When ZnN6 [P21/c] (+0.5% biaxial strain in the (100) plane) is calculated with HLE16, the computed VBM–CBM gap is 3.97 eV.

We ran r²SCAN on BeTe [P42/mnm] (at 2 GPa) and found that its computed VBM–CBM gap is 2.19 eV. Measurements on BeTe (F-43m) at ambient pressure find a band gap of 2.8 eV (indirect).

We ran r²SCANh on Cd4RbP2As [R-3m, no. 166] (ε_biax = +1.5% in the (0001) plane, all other strains zero) and found that its computed VBM–CBM gap is 0.63 eV.

We ran HSE on Pt9TiHf2 [P-3m1, no. 164] (ε_biax = -2.25% in the (0001) plane, all other strains zero) and found that its computed VBM–CBM gap is 0.00 eV.

When ZnSr2NAs [P21/m, no. 11] (lattice fixed to that of Ba2ZnNAs) is calculated with r²SCAN, the computed VBM–CBM gap is 0.74 eV.

We ran HSE on ordered Rb0.5K0.5Sr0.5Ca0.5Sb [Pmm2, no. 25] and found that its computed VBM–CBM gap is 1.95 eV.

When Hg2Cd3MgS6 [P3m1, no. 156] (ε_[11-20] = +1.6%, uniaxial) is calculated with r²SCAN, the computed VBM–CBM gap is 0.76 eV.

When SrNbNO2 [P4mm] (+4.5% shear strain between [100] and [001]) is calculated with HSEsol, the computed VBM–CBM gap is 2.95 eV. Measurements on unstrained SrNbNO2 (perovskite, I4/mcm) find a band gap of 1.8 eV (powder, UV-vis diffuse reflectance spectroscopy).

We ran vdW-DF2 on lead(II) metavanadate (PbV2O6) [C222, no. 21] and found that its computed VBM–CBM gap is 2.42 eV. As measured, PbV2O6 (Pnma) has a band gap of 2.6 eV.

We ran r²SCAN+SOC on SnZnCuIr [I-4m2, no. 119] and found that its computed VBM–CBM gap is 0.00 eV.

We ran M05-2X on ordered Cd0.5Mg0.5S0.25Se0.75 [P3m1, no. 156] and found that its computed VBM–CBM gap is 4.54 eV.

We ran HSE on Sc3Y2N5 [R3m, no. 160] and found that its computed VBM–CBM gap is 3.38 eV.

When tungstenite (tungsten(IV) sulfide) [P63/mmc, no. 194] is calculated with HSE06+D3(BJ), the computed VBM–CBM gap is 1.56 eV. Experiment gives it a band gap of 1.4 eV (bulk, indirect).

We ran HSE12 on zirconium(IV) oxide (ZrO2) [P42/nmc, no. 137] (under uniaxial strain of +2% in the [001] direction, other dimensions fixed) and found that its computed VBM–CBM gap is 6.27 eV. As measured, unstrained ZrO2 (tetragonal, P42/nmc) has a band gap of 5.8 eV.

When ZrMo2O8 [C2/c] (+1% uniaxial strain along [100]) is calculated with r²SCAN, the computed VBM–CBM gap is 3.32 eV.

We ran evGW@r²SCAN on MnCdSe2 [Pmm2, no. 25] (remark: not the ground state) and found that its computed VBM–CBM gap is 1.41 eV.

When vacancy-ordered double perovskite cesium hexachloroplatinate(IV) is calculated with GW (G₀W₀@PBE), the computed VBM–CBM gap is 4.35 eV. As measured, Cs2PtCl6 (Fm-3m) has an optical gap of 2.16 eV (powder).

When MgGeP2 [I-42d] (+2.4% uniaxial strain along [001]) is calculated with HSE, the computed VBM–CBM gap is 2.28 eV. When unstrained MgGeP2 (sphalerite, F-43m) is measured, the band gap is 2.0 eV.

When ordered Sr0.5Ca0.5AlSiO4F [C2, no. 5] (-1.5% (010) biaxial strain) is calculated with HSE, the computed VBM–CBM gap is 7.30 eV.

We ran GW (G₀W₀@PBE) on rocksalt sodium bromide [Fm-3m, no. 225] (ε_[110] = +1%, uniaxial) and found that its computed VBM–CBM gap is 6.71 eV. When unstrained NaBr (Fm-3m) is measured, the band gap is 7.1 eV.

We ran OFR2 on In2PdY3 [P-3m1, no. 164] and found that its computed VBM–CBM gap is 0.00 eV.

We ran HSE on Mg2YSi2 [C2/m, no. 12] and found that its computed VBM–CBM gap is 0.00 eV.

When PdKRbBr2Cl2 [P2/m, no. 10] is calculated with HSE, the computed VBM–CBM gap is 2.80 eV.

When B7N6As [R3m, no. 160] is calculated with AM05, the computed VBM–CBM gap is 0.00 eV.